Calculated properties

Measurements on CrB4 (Immm) find a volume of 7.48 Å³/atom (293 K, diffraction). Calculations on oP10-CrB4 with r2SCAN meta-GGA yield a V/N of 7 A^3/atom. With r2SCAN+rVV10, we obtain for WSb2O8 [Pc] a V/N of 12 A^3/atom. Calculations on NaMo2O4 [P-1] (no spin) with HSE06 hybrid DFT yield a V/N of 12 A^3/atom. With r2SCAN meta-GGA, we obtain for BiY2La7P6S2 [R-3] a V/N of 27 A^3/atom. As measured, SnS (Fm-3m) has a volume of 24.39 Å³/atom (diffraction). With r2SCAN meta-GGA, we obtain for rock-salt SnS a V/N of 25 A^3/atom. Calculations on Fe2Tb4O9 [P21/c] with r2SCAN meta-GGA yield a V/N of 14 A^3/atom. Calculations on Pb2Mn2Si2O9 [Pca21] with r2SCAN+U yield a V/N of 13 A^3/atom. Calculations on Si4As2O11 [P1] with r2SCAN meta-GGA yield a V/N of 16 A^3/atom. Calculations on Mg7Dy [Cmcm] with r2SCAN meta-GGA yield a V/N of 24 A^3/atom. Calculations on Cs3Bi2Sb5 [P41] with r2SCAN+rVV10 yield a V/N of 46 A^3/atom. With r2SCAN meta-GGA, we obtain for PdRh3Ac2Ge4 [P-4m2] a V/N of 20 A^3/atom. Calculations on PdNa2P2 [Cmcm] (spin polarisation off) with r2SCAN+rVV10 yield a V/N of 21 A^3/atom. With r2SCAN+U, we obtain for NiMg11O12 [P4/mmm] a V/N of 9 A^3/atom. With r2SCAN+rVV10, we obtain for MoVNaO6 [P1] a V/N of 12 A^3/atom. Experimentally, La2O2Te (I4/mmm) has a volume of 22.26 Å³/atom (diffraction). Calculations on La2O2Te [I4/mmm] with r2SCAN+rVV10 yield a V/N of 22 A^3/atom. With r2SCAN+rVV10, we obtain for ScAsSe3 [I4/m] a V/N of 29 A^3/atom. With r2SCAN+U, we obtain for NbCoBiO5 [Pbam] a V/N of 13 A^3/atom. With r2SCAN meta-GGA, we obtain for SnTi2CaO6 [Cmc21] a V/N of 12 A^3/atom. With r2SCAN meta-GGA, we obtain for La2ThSi6CN10 [Cmm2] a V/N of 13 A^3/atom. Calculations on PbC2NH8I2Br [P1] with optB86b-vdW yield a V/N of 16 A^3/atom. Calculations on Zr3CrSc3MgN8 [Pmmm] with r2SCAN meta-GGA yield a V/N of 11 A^3/atom. With r2SCAN meta-GGA, we obtain for Li5GeP3 [Imm2] a V/N of 16 A^3/atom. With r2SCAN meta-GGA, we obtain for IrRu3Sb9Te3 [R3] a V/N of 25 A^3/atom. With r2SCAN meta-GGA, we obtain for Na2KPO4 [Pna21] a V/N of 14 A^3/atom. Calculations on Ti5Hf6CoCa4O27F [P1] with r2SCAN+rVV10 yield a V/N of 12 A^3/atom. Experimentally, AlAsO4 (P3121) has a volume of 13.63 Å³/atom (293 K, diffraction). Calculations on AlAsO4 [P-1] with r2SCAN meta-GGA yield a V/N of 9 A^3/atom. Calculations on VRhIn2Zn2O9 [C2221] with HSE06 hybrid DFT yield a V/N of 11 A^3/atom. Calculations on Zr2Y2O7 [P-1] with r2SCAN meta-GGA yield a V/N of 13 A^3/atom. Calculations on Sn3TeSe2 [Pnma] with r2SCAN+rVV10 yield a V/N of 29 A^3/atom. Calculations on AuSbTe [P-1] with r2SCAN+rVV10 yield a V/N of 27 A^3/atom. Calculations on Ca2PO3N [P212121] (no spin) with r2SCAN meta-GGA yield a V/N of 12 A^3/atom. With r2SCAN meta-GGA, we obtain for CuCaNaKO2 [I-4m2] a V/N of 17 A^3/atom.